Task: estimate the PET-OMat-S (machine-learned potential) result for trigonal potassium indium double tungstate [P-3m1, No. 164].
Answer: volume 19.1 Å³/atom
When KInW2O8 (P-3c1) is measured, the volume is 17.56 Å³/atom (diffraction).

Q: What does PET-OMat-S (machine-learned potential) give for orthorhombic ordered Mg0.5Zn0.5O [Pmmn, No. 59] (-0.75% biaxial strain in the (100) plane)?
A: The volume is 9.8 Å³/atom.

Q: What does r2SCAN give for monoclinic ordered Cd0.4Hg0.4Zn0.2S [Cm, No. 8]?
A: The hole mass (harmonic mean over directions) is 0.261 m_e.

Q: What does r2SCAN give for orthorhombic HfZr2NbN4 [Pmm2, No. 25]?
A: The volume is 11.6 Å³/atom.